Computed values

GGA-PBE run on KBaHfBiO6 [F-43m], P = 12 GPa finished: lattice parameter a = 8.215 Å, crystallographic density Dx = 7.905 g cm⁻³, mean nearest-neighbour distance = 2.215 Å, average of the 6 shortest interatomic distances from the Hf site = 2.040 Å
GGA-PBEsol run on lithium tantalum niobium oxide Li2TaNbO6 [R-3] finished: lattice parameter a = 5.166 Å, lattice parameter c = 13.73 Å, crystallographic density Dx = 6.025 g cm⁻³, mean nearest-neighbour distance = 1.982 Å, distance from oxygen to the closest atom in its first coordination shell = 1.979 Å, first-shell O bond distance (max.) = 1.992 Å
GGA-PBEsol run on gallium vanadium sulfide GaVS4 [Cmcm], ε_biax = +0.8% in the (001) plane finished: lattice parameter a = 6.884 Å, lattice parameter b = 10.09 Å, lattice parameter c = 7.071 Å, crystallographic density Dx = 3.365 g cm⁻³, mean nearest-neighbour distance = 2.182 Å, distance from vanadium to the closest atom in its first coordination shell = 2.072 Å
GGA-PBEsol run on Cu2CoSnS4 (CCoTS) [Fmm2], ε_biax = +1% in the (001) plane finished: lattice parameter a = 7.603 Å, lattice parameter b = 7.635 Å, lattice parameter c = 10.33 Å, crystallographic density Dx = 4.797 g cm⁻³, mean nearest-neighbour distance = 2.256 Å, distance from copper to the closest atom in its first coordination shell = 2.261 Å; vs measured: unstrained Cu2CoSnS4 (tetragonal, I-42m): density = 4.56 g/cm³ (calculated from lattice parameters, X-ray)
r²SCAN run on zirconium aluminum antimonide Zr6AlSb [P-6m2], P = 7.5 GPa finished: lattice parameter a = 6.107 Å, lattice parameter c = 5.033 Å, crystallographic density Dx = 7.112 g cm⁻³, mean nearest-neighbour distance = 3.016 Å, average of the 12 shortest interatomic distances from the Zr site = 3.066 Å
GGA-PBEsol run on tantalum vanadium selenide TaVSe5 [I4mm] finished: lattice parameter a = 6.574 Å, lattice parameter c = 11.72 Å, crystallographic density Dx = 4.109 g cm⁻³, mean nearest-neighbour distance = 2.333 Å, distance from vanadium to the closest atom in its first coordination shell = 2.284 Å, first-shell V bond distance (max.) = 2.350 Å
GGA-PBE run on indium gallium aluminum phosphide InGaAlP3 [P3m1], ε_biax = -3% in the (0001) plane finished: lattice parameter a = 3.878 Å, lattice parameter c = 9.988 Å, crystallographic density Dx = 3.886 g cm⁻³, mean nearest-neighbour distance = 2.391 Å, distance from aluminum to the closest atom in its first coordination shell = 2.362 Å, first-shell Al bond distance (max.) = 2.376 Å
GGA-PBE run on HfTaCSi [R3m] finished: lattice parameter a = 3.201 Å, lattice parameter c = 20.07 Å, crystallographic density Dx = 11.18 g cm⁻³, mean nearest-neighbour distance = 2.350 Å
GGA-PBEsol run on Si3CSn2 [P3m1], at 2 GPa finished: lattice parameter a = 3.794 Å, lattice parameter c = 9.757 Å, crystallographic density Dx = 4.556 g cm⁻³, mean nearest-neighbour distance = 2.241 Å, distance from silicon to the closest atom in its first coordination shell = 1.876 Å, first-shell Si bond distance (max.) = 2.524 Å
GGA-PBEsol run on alpha-quartz-type iron(III) phosphate, ε_biax = -1.5% in the (11-20) plane (remark: not the ground state) finished: lattice parameter a = 5.060 Å, lattice parameter c = 11.14 Å, crystallographic density Dx = 3.008 g cm⁻³, mean nearest-neighbour distance = 1.595 Å, distance from phosphorus to the closest atom in its first coordination shell = 1.541 Å, first-shell P bond distance (max.) = 1.545 Å; vs measured: unstrained FePO4 (hexagonal, P3121): a = 5.045, c = 11.2 Å; unstrained FePO4 (α, trigonal, P3121): density = 3.02 g/cm³
GGA-PBE run on indium gallium antimonide In4GaSb5 [R3m], +1% axial strain in the [11-20] direction finished: lattice parameter a = 4.636 Å, lattice parameter c = 56.68 Å, crystallographic density Dx = 5.338 g cm⁻³, mean nearest-neighbour distance = 2.818 Å, distance from gallium to the closest atom in its first coordination shell = 2.703 Å, first-shell Ga bond distance (max.) = 2.803 Å
GGA-PBE run on Zn3O2S [Imm2] finished: lattice parameter a = 3.473 Å, lattice parameter b = 10.42 Å, lattice parameter c = 4.822 Å, crystallographic density Dx = 4.952 g cm⁻³, mean nearest-neighbour distance = 2.059 Å, distance from zinc to the closest atom in its first coordination shell = 2.008 Å
GGA-PBEsol run on intermetallic PdAu4 [C2/m], ε_biax = -1.5% in the (010) plane finished: lattice parameter a = 9.290 Å, lattice parameter b = 2.974 Å, lattice parameter c = 6.850 Å, crystallographic density Dx = 18.18 g cm⁻³, mean nearest-neighbour distance = 2.797 Å, distance from palladium to the closest atom in its first coordination shell = 2.809 Å
GGA-PBEsol run on Na2Zn2CSe [P4mm], +1.2% axial strain in the [001] direction finished: lattice parameter a = 3.830 Å, crystallographic density Dx = 4.248 g cm⁻³, mean nearest-neighbour distance = 2.448 Å, distance from sodium to the closest atom in its first coordination shell = 2.807 Å, ⟨ε⊥⟩ = -0.013 %
GGA-PBEsol run on tantalum titanium carbide Ta5TiC6 [C2/m], ε_biax = +2.4% in the (001) plane finished: lattice parameter a = 13.95 Å, lattice parameter b = 3.204 Å, lattice parameter c = 6.179 Å, crystallographic density Dx = 12.70 g cm⁻³, mean nearest-neighbour distance = 2.218 Å, distance from titanium to the closest atom in its first coordination shell = 2.212 Å
GGA-PBEsol run on CrTiNbN3 [P3m1], -2% biaxial strain in the (11-20) plane finished: lattice parameter a = 2.972 Å, lattice parameter c = 7.079 Å, crystallographic density Dx = 7.078 g cm⁻³, mean nearest-neighbour distance = 2.045 Å, distance from nitrogen to the closest atom in its first coordination shell = 2.007 Å, first-shell N bond distance (max.) = 2.176 Å
GGA-PBE run on hafnium titanium nitride Hf3Ti4N7 [R-3m] finished: lattice parameter a = 3.102 Å, lattice parameter c = 53.00 Å, crystallographic density Dx = 9.305 g cm⁻³, mean nearest-neighbour distance = 2.184 Å, distance from hafnium to the closest atom in its first coordination shell = 2.220 Å, first-shell Hf bond distance (max.) = 2.246 Å
GGA-PBE run on Mn2PdZn [P4/mmm], +2.4% biaxial strain in the (001) plane (remark: not the ground state) finished: lattice parameter a = 3.196 Å, lattice parameter c = 5.837 Å, crystallographic density Dx = 7.843 g cm⁻³, mean nearest-neighbour distance = 2.684 Å, distance from palladium to the closest atom in its first coordination shell = 2.704 Å, first-shell Pd bond distance (max.) = 3.196 Å
GGA-PBEsol run on Pb6S5Se [P-3m1] finished: lattice parameter a = 4.196 Å, lattice parameter c = 20.57 Å, crystallographic density Dx = 7.847 g cm⁻³, mean nearest-neighbour distance = 2.961 Å
GGA-PBE run on Ba2LaCu3O7 (La-123) [Pmmm] finished: lattice parameter a = 3.912 Å, lattice parameter b = 3.984 Å, lattice parameter c = 11.92 Å, crystallographic density Dx = 6.399 g cm⁻³, mean nearest-neighbour distance = 2.129 Å, distance from copper to the closest atom in its first coordination shell = 1.875 Å; vs measured: a = 3.897, b = 3.934, c = 11.791 Å (X-ray powder diffraction, on the paper's own axes)
GGA-PBE run on Ge2SeTe [R-3m] finished: lattice parameter a = 4.131 Å, lattice parameter c = 20.18 Å, crystallographic density Dx = 5.876 g cm⁻³, mean nearest-neighbour distance = 2.889 Å
GGA-PBEsol run on LaCuOSe (lanthanum copper oxyselenide) [P4/nmm], ε_biax = +2% in the (001) plane finished: lattice parameter a = 4.097 Å, lattice parameter c = 8.435 Å, crystallographic density Dx = 6.976 g cm⁻³, mean nearest-neighbour distance = 2.432 Å, distance from selenium to the closest atom in its first coordination shell = 2.493 Å, first-shell Se bond distance (max.) = 2.493 Å; vs measured: unstrained LaCuOSe (P4/nmm): a = 4.067, c = 8.797 Å (powder, X-ray diffraction)
GGA-PBEsol run on GeSi2N4 [P21/m] finished: lattice parameter a = 7.742 Å, lattice parameter b = 2.965 Å, lattice parameter c = 7.774 Å, crystallographic density Dx = 3.958 g cm⁻³, mean nearest-neighbour distance = 1.748 Å, β (conventional cell) = 119.6 degrees
GGA-PBEsol run on cesium silver tantalum sulfide Cs2AgTaS4 [Fddd] finished: lattice parameter a = 5.877 Å, lattice parameter b = 14.07 Å, lattice parameter c = 24.41 Å, crystallographic density Dx = 4.494 g cm⁻³, mean nearest-neighbour distance = 2.626 Å, distance from sulfur to the closest atom in its first coordination shell = 2.288 Å; vs measured: a = 5.976, b = 14.098, c = 24.61 Å (diffraction, on the paper's own axes)
r²SCAN run on intermetallic CuInSn [I4mm], P = 3 GPa finished: lattice parameter a = 3.101 Å, lattice parameter c = 12.36 Å, crystallographic density Dx = 8.296 g cm⁻³, mean nearest-neighbour distance = 2.808 Å, distance from copper to the closest atom in its first coordination shell = 2.799 Å, first-shell Cu bond distance (max.) = 3.101 Å
GGA-PBE run on intermetallic LiCaCu4 [Cmmm], ε_biax = +1.5% in the (100) plane finished: lattice parameter a = 4.981 Å, lattice parameter b = 9.390 Å, lattice parameter c = 4.237 Å, crystallographic density Dx = 5.048 g cm⁻³, mean nearest-neighbour distance = 2.601 Å, distance from copper to the closest atom in its first coordination shell = 2.491 Å
r²SCAN run on indium gallium aluminum nitride InGaAl2N4 [P-6m2], P = 4 GPa finished: lattice parameter a = 3.437 Å, lattice parameter c = 8.854 Å, crystallographic density Dx = 5.399 g cm⁻³, mean nearest-neighbour distance = 1.985 Å, distance from indium to the closest atom in its first coordination shell = 1.984 Å, first-shell In bond distance (max.) = 1.984 Å
GGA-PBE run on Sn2SbTaO6 [P4/mmm], P = 8 GPa finished: lattice parameter a = 4.080 Å, lattice parameter c = 8.222 Å, crystallographic density Dx = 7.719 g cm⁻³, mean nearest-neighbour distance = 2.181 Å, average of the 12 shortest interatomic distances from the Sn site = 2.893 Å
GGA-PBE run on intermetallic Ag4CuNiSn2 [Pm], ε_biax = -3.6% in the (001) plane finished: lattice parameter a = 4.886 Å, lattice parameter b = 4.479 Å, lattice parameter c = 6.372 Å, crystallographic density Dx = 9.419 g cm⁻³, mean nearest-neighbour distance = 2.778 Å, distance from nickel to the closest atom in its first coordination shell = 2.692 Å
GGA-PBEsol run on SrLaGaO4 [I4mm], -1.5% biaxial strain in the (110) plane finished: lattice parameter a = 3.837 Å, lattice parameter c = 12.29 Å, crystallographic density Dx = 6.612 g cm⁻³, mean nearest-neighbour distance = 2.083 Å, distance from lanthanum to the closest atom in its first coordination shell = 2.322 Å, first-shell La bond distance (max.) = 2.767 Å; vs measured: unstrained SrLaGaO4 (K2NiF4 type, I4/mmm): density = 6.388 g/cm³
GGA-PBEsol run on La4Ti3O12 [R-3], -1.5% biaxial strain in the (0001) plane finished: lattice parameter a = 5.449 Å, lattice parameter c = 26.27 Å, crystallographic density Dx = 6.572 g cm⁻³, mean nearest-neighbour distance = 2.003 Å, distance from oxygen to the closest atom in its first coordination shell = 1.855 Å, first-shell O bond distance (max.) = 2.062 Å; vs measured: unstrained La4Ti3O12 (12R, R-3): a = 5.551, c = 26.178 Å
GGA-PBEsol run on indium aluminum nitride InAlN2 [R3m], P = 6 GPa finished: lattice parameter a = 3.260 Å, lattice parameter c = 16.23 Å, crystallographic density Dx = 5.661 g cm⁻³, mean nearest-neighbour distance = 1.930 Å, distance from nitrogen to the closest atom in its first coordination shell = 1.842 Å, first-shell N bond distance (max.) = 2.147 Å